{"formula": "Sm2Sn2O7", "sg": "Fd-3m", "xc": "r2SCAN", "formation energy [eV/atom]": -2.8, "observed": "formation enthalpy -3059 kJ/mol, or -2.882 eV/atom (drop solution calorimetry with the oxides' enthalpies)"}
{"formula": "AgGaO2", "sg": "Pna21", "xc": "HSE06", "weight fraction released as O2 in the first step [%]": 3.8}
{"formula": "cubic Mg-Ni compound MgNi2(110)", "sg": "No. 227", "xc": "r²SCAN+rVV10", "vacuum work function [eV]": 4.2}
{"formula": "orthorhombic Sm-Cu-Al compound Sm2Cu5Al5", "sg": "No. 47", "xc": "r2SCAN", "G [GPa]": 71, "elastic modulus (E) [GPa]": 175}
{"formula": "triclinic WCa35N12Te18", "sg": "No. 1", "xc": "r²SCANh", "mass per unit volume [g/cc]": 4.09, "decomposition energy (negative if stable) [meV/atom]": 76}
{"formula": "monoclinic Mn-Fe-Al compound MnFe5Al4", "sg": "No. 12", "xc": "r2SCAN", "volume per atom [Å3/atom]": 13}
{"formula": "orthorhombic Sc12Cu11Sr12TlSe36", "sg": "No. 44", "xc": "r2SCAN", "volume per atom [Å3/atom]": 23}
{"formula": "monoclinic Cu3SI(001)", "sg": "No. 4", "xc": "the study of adsorption in HSE06+D4 (starting from r²SCAN+rVV10's structures)", "CO adsorption energy (HSE06+D4) [eV]": -0.17}